First-principles data

1. siliceous ferrierite (silicon dioxide) (#71): HSE06 theoretical E_g (direct) 7.48 eV [experiment: SiO2 (P42/mnm): optical gap = 8.75 eV (single crystal, 290 K, optical absorption threshold)]
2. monoclinic La1 S3 Sb1 (#14): HSE06 theoretical E_g (direct) 2.51 eV, theoretical band-gap energy (incl. SOC) 2.24 eV
3. monoclinic barium lanthanum tantalum oxide Ba₂LaTaO₆ (#12): HSE06 theoretical E_g (direct) 5.20 eV
4. rhombohedral lanthanum bismuth oxide La₃BiO₆ (#148): HSE06 theoretical E_g (direct) 3.97 eV